Calculated properties

## Pb2HfNbO6 [P4/mmm]
GGA-PBE results
mean atomic volume: 13.9 Å³ per atom

## rock-salt silver(I) bromide [Fm3̄m]
GGA-PBE results
mean atomic volume: 24.9 Å³ per atom
experiment: volume 24.07 Å³/atom (diffraction)

## orthorhombic CHf₂O₆ [C222]
HSE06@PBE results
calculated energy gap: 6.07 eV

## rhombohedral Al₂NP [R3m], under biaxial strain of -1.2% in the (0001) plane
PET-OMat-S+D3(BJ) (machine-learned potential) results
mean atomic volume: 14.5 Å³ per atom

## trigonal ordered CuIn₀.₅Al₀.₅O₂ [P3̄m1], +2.4% uniaxial deformation along [11̄00]
MACE-MPA-0+D3(BJ) (machine-learned potential) results
E_strain: 2.778 meV atom⁻¹
uniaxial stress (tension positive): 3.092 GPa

## rhombohedral Ti₄C₃N [R3̄m], under biaxial strain of +2.4% in the (0001) plane
GGA-PBEsol results
mean atomic volume: 10.1 Å³ per atom

## rock-salt vanadium monoxide [Fm3̄m], under biaxial strain of +1.5% in the (110) plane
AM05 results
net magnetic moment μ: 0.00 Bohr magnetons per atom

## hexagonal Mo₅Ni [P6̄m2]
DFT-LDA results
N(E) within ~0.2 eV of EF: 1.107 states/eV per atom

## cubic Co₃CdN [Pm3̄m], spin-paired calculation
r²SCAN results
N(E) within ~0.4 eV of EF: 1.229 states/eV per atom

## orthorhombic aluminium niobate [Imm2], under biaxial strain of +2% in the (001) plane
GGA-PBEsol results
calculated energy gap: 3.66 eV

## corundum-type indium sulphide
HSEsol results
calculated energy gap: 1.12 eV
experiment: In2S3 (β, I41/amd): band gap 2.1 eV (indirect)

## trigonal Ga₂Al₄PAs₅ [P3m1]
GGA-PBEsol results
calculated direct band gap: 0.990 eV

## Y5GaN6 [P-6m2]
DFT-LDA results
mean atomic volume: 15.5 Å³ per atom

## orthorhombic KBiHf₂O₆ [Amm2]
GGA-PBEsol results
mean atomic volume: 13.9 Å³ per atom

## monoclinic Ga₃Sn [Cm]
r²SCAN results
N(E) within ~0.2 eV of EF: 0.239 states/eV per atom

## rhombohedral ScGaO₃ [R3c]
SevenNet-l3i5 (machine-learned potential) results
mean atomic volume: 11.0 Å³ per atom

## rhombohedral MnVO₃ [R3̄]
GGA-PBE results
largest atomic spin magnetic moment: 4.096 Bohr magnetons

## ScAlO3 [I4/mcm]
SevenNet-l3i5 (machine-learned potential) results
mean atomic volume: 9.6 Å³ per atom
experiment: ScAlO3 (Pnma): volume 9.30 Å³/atom (293 K, diffraction)

## tetragonal ordered PbHf₀.₅Ti₀.₅O₃ [P4/mmm], P = 3 GPa
mBJ results
electron effective mass m*: 0.97 mₑ

## CdSnO2 [P4mm]
PBE+D3(BJ) results
mean atomic volume: 17.0 Å³ per atom

## Bi2S3, sheet, +6% uniaxial strain along a shortest lattice vector
DFT-LDA results
remark: doubtful
hole eff. mass (directional harmonic avg.): 0.580 mₑ

## Cd3Al2Ge3C2 [P-6m2], at 3 GPa
r²SCAN results
N(E) within ~0.2 eV of EF: 0.395 states/eV per atom

## monoclinic ordered Ga₀.₅Al₀.₅As₀.₅P₀.₅ [Pm], -3% uniaxial deformation along [010]
GGA-PBEsol results
electron effective mass m*: 0.31 mₑ

## tetragonal gold monoiodide [P4₂/ncm]
r2SCAN+D3(BJ) results
single-crystal elastic constant C33: 24.66 GPa
single-crystal elastic constant C44: 9.09 GPa
Voigt-Reuss-Hill Poisson ratio ν_VRH: 0.307